DFT results

Within PET-OMAD-S (machine-learned potential), zircon-type LuPO4 (I41/amd, No. 141) is found to have a volume of 12 Å³ per atom. Measurements on it find a volume of 11.45 Å³/atom (diffraction).

Within DFT-PBEsol, rhombohedral LaAlO3 (R-3c) (+0.8% biaxial strain in the (10-10) plane) is found to have a volume of 11 Å³ per atom. In experiments on unstrained LaAlO3 (R-3c), the volume is 10.85 Å³/atom (diffraction).